Simulation summary

compound & symmetry & method & volume [Å³ per atom] & expt. \\
\hline
Ag$_{2}$Al$_{2}$GeO$_{6}$ & C2/m & r²SCAN & 11.9 & - \\
Zr$_{10}$MnBi$_{5}$ & I422 & r²SCAN & 22.9 & - \\
YCoGa$_{6}$ & P4/mmm & r²SCAN & 17.1 & - \\
Nb5Ru6In & P2/m & r²SCAN & 15.9 & - \\
NaEuGa4 & P-6m2 & r²SCAN & 20.8 & - \\
KZrVF$_{7}$ & Pnna & r²SCAN+U & 14.0 & volume = 14.17 Å³/atom (diffraction) \\
Sc6Co2Si & Immm & r²SCAN & 19.0 & - \\
Nb$_{3}$WIr$_{4}$ & Pmmm & r²SCAN & 15.6 & - \\
LiMgHgF$_{6}$ & C2/c & r²SCAN & 11.8 & - \\
EuCrF6 & Fm-3m & r²SCAN+U & 17.7 & - \\
Ag$_{2}$Au$_{2}$Zn$_{3}$ & C2/m & r²SCAN & 16.0 & - \\
La$_{4}$SnBi$_{2}$Te & I$\bar{4}$m2 & r²SCAN+rVV10 & 35.5 & - \\